Hg3ZnSe4 (R3m) by vdW-DF3-opt2 => cell volume per atom 28.0 A^3/atom
Mg1 O8 Sb4 (P-1) by MACE-MPA-0 (machine-learned potential) => cell volume per atom 15.0 A^3/atom
C2 Nb1 Ti1 (P-6m2) by DFT (LDA) => cell volume per atom 12.2 A^3/atom
Bi1 Ca2 Rb2 Sb1 (P4mm), uniaxial strain ε = +3% along [100] by DFT-PBEsol => cell volume per atom 41.3 A^3/atom
H8 Mg1 Sr1 Zn2 (Cmmm) by PET-MAD-S 1.6+D3(BJ) (machine-learned potential) => cell volume per atom 10.6 A^3/atom
F6 Y1 Zr1 (Fm-3m) by r2SCAN+rVV10 => cell volume per atom 19.5 A^3/atom
cubic BaFeO3, 6 GPa by PBEsol+U => cell volume per atom 11.8 A^3/atom [observed: BaFeO3 (R3m) at ambient pressure: volume = 13.08 Å³/atom (293 K, diffraction)]
Mg2TiO4 (Pbam) by SCAN+rVV10 => cell volume per atom 10.1 A^3/atom
Al2 Hf6 Pt1 (P-62m), -3% (11-20) biaxial strain by DFT-PBEsol => cell volume per atom 19.0 A^3/atom
zinc monoxide by SCAN+rVV10 => cell volume per atom 11.7 A^3/atom [observed: volume = 11.90 Å³/atom (293 K, diffraction)]
Hg4SiGe3Te4 (P3m1), -1.5% biaxial strain in the (0001) plane by DFT (r2SCAN) => cell volume per atom 28.1 A^3/atom
C1 Hf1 In1 Sc2 (P4/mmm) by PET-OMAD-S (machine-learned potential) => cell volume per atom 18.0 A^3/atom
Ag2 Ga2 S3 Te1 (C2), +1.5% (010) biaxial strain by DFT (r2SCAN) => cell volume per atom 23.8 A^3/atom
Al1 As1 In3 P2 Sb1 (P1), uniaxial strain ε = +2% along [010] by DFT (r2SCAN) => cell volume per atom 27.2 A^3/atom
ZnO2 (Pa-3) by DFT-PBEsol => cell volume per atom 9.7 A^3/atom
Sn4 Ta1 V3 (Amm2) by PET-OMat-S (machine-learned potential) => cell volume per atom 20.5 A^3/atom
Ba4 O5 Sr1 (I4/m) by rigid-ion Morse (force field) => cell volume per atom 20.0 A^3/atom
Hg1 In1 S1 Sb1 (Cm) by DFT (r2SCAN) => cell volume per atom 31.0 A^3/atom
Sc2Ru3Ir (R-3m) by DFT (r2SCAN) => cell volume per atom 16.3 A^3/atom
BSe (R-3m), +1.6% biaxial strain in the (0001) plane by DFT (LDA) => cell volume per atom 15.9 A^3/atom
Al2 Ga1 N3 (I-4m2), 3 GPa by PET-OMat-S (machine-learned potential) => cell volume per atom 10.8 A^3/atom
LaYIr2B2N2 (P4mm) by DFT-PBEsol => cell volume per atom 13.3 A^3/atom
Hg4 O2 S1 Te1 (Cm) by hybrid DFT (HSE06) => cell volume per atom 22.8 A^3/atom
A15 Ta3Au (Pm-3n) by HSE12s => cell volume per atom 17.7 A^3/atom [observed: volume = 17.78 Å³/atom (diffraction)]